Task: estimate the DFT-PBEsol result for AlFe₄Zr [Pmma] (alternating spin-up and spin-down (110) planes).
Answer: average volume per atom 12.5 Å³ per atom

Task: estimate the rev-vdW-DF2 result for GaScO3 [Cm].
Answer: average electron effective mass 0.41 mₑ

Q: What does DFT-PBEsol give for AlBN₂ [P4̄m2] (under +2.4% shear between [100] and [001])?
A: The strain energy is 3.087 meV atom⁻¹ and the shear stress σ_s is 5.100 GPa.

Task: estimate the rev-vdW-DF2 result for WReS2Te2 [P-6m2].
Answer: average volume per atom 21.6 Å³ per atom

Task: estimate the DFT-PBEsol result for In₃P₂Sb [I4̄m2] (at 3 gigapascals).
Answer: ΔV/V -4.685 %

Q: What does MACE-MPA-0 (machine-learned potential) give for ordered Sn₀.₅Ge₀.₂₅Si₀.₂₅ [Pmm2] (ε_[001] = +0.5%, uniaxial)?
A: The strain energy is 0.083 meV atom⁻¹ and the uniaxial tensile stress (negative in compression) is 0.183 GPa.

Q: What does PET-OMAD-S (machine-learned potential) give for Au₂In₃Sn [R3m]?
A: The elastic tensor component C44 is 12.36 GPa.

Q: What does MACE-MPA-0 (machine-learned potential) give for Mn₃O₇Zn [R3̄] (+2% biaxial (0001) strain at constant perpendicular cell length)?
A: The strain energy is 10.56 meV atom⁻¹ and the average of the two in-plane principal stresses (tension taken as positive) is 7.050 GPa.

Q: What does DFT-PBE give for ordered Cd₀.₂₅Zn₀.₇₅Te [Cm] (at 12 gigapascals)?
A: The reciprocal of the direction-averaged inverse hole effective mass is 0.207 mₑ.

Q: What does DFT-PBE give for CNTaTi [R3m]?
A: The D(E) averaged from about 0.2 eV below to about 0.2 eV above E_F is 0.329 states/eV per atom and the mean magnitude of the group velocity on the Fermi surface is 6.796 10⁵ m/s.

Task: estimate the DFT-PBE result for HfO₆Sc₂Sr [R32].
Answer: average electron effective mass 0.51 mₑ

Q: What does DFT-PBE give for A15 AlV₃?
A: The enthalpy of formation is -0.14 eV atom⁻¹.

Q: What does DFT-PBE give for C₂SiTi [P3m1] (remark: doubtful)?
A: The average electron effective mass is 0.27 mₑ.

Task: estimate the GW (G0W0 from PBE) result for h-BN [P6₃/mmc].
Answer: calculated min. direct gap 5.106 eV
Measurements on BN (hexagonal (h-BN), P63/mmc) find a smallest direct gap of 6.4 eV (film, 300 K, photocurrent spectroscopy).

Q: What does DFT-PBE give for Ca₂FeH₆ [Fm3̄m]?
A: The lowest zone-center optical phonon frequency (negative if imaginary) is 205.6 cm⁻¹.

Task: estimate the MACE-MPA-0 (machine-learned potential) result for ordered NiGe₀.₅Si₀.₅ [Pmn2₁] (remark: without LO-TO splitting).
Answer: ω_max(Γ) 355 cm⁻¹